Q: What does PET-OMAD-S (machine-learned potential) give for TiZnTe4 [P2/m]?
A: The volume is 26.8 Å3/atom.

Q: What does WC give for KMg₂Zn₂AsO₃ [No. 38]?
A: The volume is 16.9 Å3/atom.

Q: What does MACE-MPA-0 (machine-learned potential) give for Pt3Si2 [Cmcm]?
A: The volume is 15.3 Å3/atom.

Task: estimate the PBE result for Gd₂O₂Se (gadolinium oxyselenide) [No. 164].
Answer: volume 18.3 Å3/atom
In experiments on it, the volume is 17.81 Å³/atom (diffraction).

Task: estimate the PBEsol result for Ru₂NiAl₃ [No. 65].
Answer: volume 12.7 Å3/atom

Task: estimate the PBE result for MoPt2-type VPt₂.
Answer: volume 14.7 Å3/atom
Experimentally, VPt2 (Immm) has a volume of 14.39 Å³/atom (diffraction).

Task: estimate the PBE+D3(BJ) result for WMoTe₄ [No. 31].
Answer: volume 24.6 Å3/atom

Q: What does PBE give for YSc₅N₆ [No. 12]?
A: The volume is 12.1 Å3/atom.

Task: estimate the PBE result for cinnabar-type mercury(II) telluride.
Answer: volume 34.1 Å3/atom
Experimentally, HgTe (F-43m) has a volume of 33.50 Å³/atom (diffraction).

Q: What does PET-OMat-S (machine-learned potential) give for HfNi₄AsP [No. 65]?
A: The volume is 12.7 Å3/atom.

Q: What does MACE-MPA-0 (machine-learned potential) give for CoNiGeSi [P21/m]?
A: The volume is 12.7 Å3/atom.

Task: estimate the WC result for Li₂TaNbO₆ [No. 148].
Answer: volume 10.6 Å3/atom